Computed values

- AuGeTe₄, (100)-oriented film, about 10 Å thick (on the ordered crystal's own axes): rMS-RPBEl work function 4.69 eV
- MgS₈V₄(001) slab (F4̄3m, #216), 4.9 Å film: PBEsol+SOC work function 5.32 eV
- RuTa₄W, (110)-oriented film, about 9 Å thick, with Co for the outermost Ru: HSE06 work function 4.51 eV
- AlAu₂Hf(101̄0) slab (P6₃/mmc, #194), 7.6 Å film: HSE06 work function 4.31 eV
- Sc₃Zr(110) slab (P4/mmm, #123), 11.3 Å film: LDA work function 3.23 eV
- Ag₅Pt₃(110) slab (P4/mmm, #123), 9.9 Å film: r2SCAN work function 4.71 eV
- MgZr₂, (101̄1)-oriented film, about 14 Å thick: PBEsol work function 3.86 eV
- CuPtW(100) slab (P4/nmm, #129), 5.5 Å film: r2SCAN work function 4.67 eV
- Cu4GaTe5 (R3m), (11-20) surface, 8.3 Å film: r2SCAN work function 5.12 eV
- InSbTe₂, sulfur-on-tellurium substitution (5-fold site) in a sheet, 1 in 16: r2SCAN work function 4.01 eV
- Hf₂O(001) slab (Pnnm, #58), 7.9 Å film: r2SCAN+D3(BJ) work function 3.35 eV
- Ag₄CuIn(110) slab (P4/mmm, #123), 8.4 Å film: HISS work function 4.22 eV
- RuV₂(101̄0) slab (P3̄m1, #164), 10.9 Å film: r2SCAN work function 4.19 eV
- NiAl (nickel monoaluminide) (P3m1, #156), (112̄0) surface plane, 8.2 Å film: PBEsol work function 4.35 eV [measured: NiAl (CsCl structure (B2), Pm-3m): work function = 4.81 eV ((110) face, photoemission low-energy cutoff)]
- VCr2 (Cmcm), (010) surface, 6.1 Å film: r2SCAN work function 4.95 eV
- CuNiTe(110) slab (F4̄3m, #216), 10.2 Å film: r2SCAN work function 4.84 eV
- PRhTi(101̄0) slab (P6̄2m, #189), 10.8 Å film: MS-PBEl work function 3.55 eV
- BaP₄Pd₂(100) slab (I4/mmm, #139), 3.4 Å film: HSE06 work function 4.59 eV
- NbPd₇(100) slab (I4/mmm, #139), 5.9 Å film: HSE06 work function 4.71 eV
- AgCo₂Cu(112̄0) slab (R3m, #160), 6.5 Å film: r2SCAN+rVV10 work function 4.33 eV
- Al₂Cu₃Ti(101̄0) slab (P6₃/mmc, #194), 7.1 Å film: SG4 work function 4.28 eV
- TaWS2Se2 (Cm), sheet, 3 layers: TM (remark: doubtful) work function 5.77 eV
- InZr₂(100) slab (C2/m, #12), 11.5 Å film: HSE06 work function 4.46 eV
- HfTi2Te6, sheet: MS1 work function 4.86 eV
- ordered WSe₀.₅Te₁.₅, vanadium-on-tungsten substitution (next to 2 Se and 4 Te) in a sheet, 1 in 12: r2SCAN (remark: doubtful) work function 5.13 eV
- Bi₂LaPd(100) slab (P4/nmm, #129), 9.3 Å film: SCAN+rVV10 work function 3.84 eV
- Mg₆Pd₂Zn(112̄0) slab (P3̄m1, #164), 6.9 Å film: HSE06 work function 3.87 eV
- Co3Ni (R-3m), (11-20) surface, 7.3 Å film: PBEsol work function 4.49 eV
- Y5PtSe4 (I4/mmm), (100) surface, 4.0 Å film: PBEsol work function 3.27 eV
- BaPRuZn, (100)-oriented film, about 8 Å thick (on the ordered crystal's own axes), with Fe for the outermost Ru: PBEsol work function 2.71 eV
- Mo₅Nb₂Ta(100) slab (I4/mmm, #139), 6.7 Å film: PBEsol work function 4.72 eV
- AuTa₄, (001)-oriented film, about 11 Å thick ({110} on the underlying cubic axes), with Nb for the outermost Ta: PBEsol work function 4.61 eV